Calculated properties

crystal; symmetry; case; measured; method; remark; high-frequency relative permittivity
LiNb3O8 (lithium triniobate); P21/c, #14; -; -; RPBE; -; 5.30
α-dibismuth trimolybdenum dodecaoxide; -; -; -; BLYP; it relaxed far from the starting structure; 4.71
Gd2CuO4; I4/mmm; on the r2SCAN+rVV10 structure; electronic permittivity 5.9 (single crystal, in the basal plane, 300 K, infrared reflectance); PBEsol+U; on the structure from r²SCAN+rVV10; 6.91
cubic gallium monoarsenide; -; -; electronic permittivity 10.92; r2SCAN; -; 11.6
cubic scandium(III) fluoride; -; -; -; RPBE; -; 2.21
YVO4 (yttrium vanadate); I41/amd, #141; with r2SCAN cell and atomic positions; -; HSE06; on the structure from r²SCAN; 3.77
double perovskite barium magnesium tungstate; -; -; -; r2SCAN; -; 4.22
baghdadite (Ca3O9Si2Zr); -; -; -; r²SCANh; -; 3.01
Ba3MgNb2O9; P-3m1; -; -; revPBE; -; 4.79
BaY2ZnO5; Pnma; on the r2SCAN+rVV10 structure; -; r2SCAN; -; 4.20
wolframite-type magnesium wolframate; P2/c, #13; -; -; LDA; -; 4.47
BN (boron nitride); F-43m, #216; -; electronic permittivity 4.46; r²SCANh; -; 4.39
Ba2YbTaO6; Fm-3m; -; -; B3LYP; -; 4.08
cubic dimagnesium silicide; -; -; electronic permittivity 13.3 (300 K, quoted from Madelung's handbook); r²SCANh; -; 12.1
orthorhombic GeS; Pnma; -; electronic permittivity 14.8 (along c); HSE06; -; 9.20
NaBrO3 (sodium bromate); P213, #198; -; -; PBE0; -; 2.48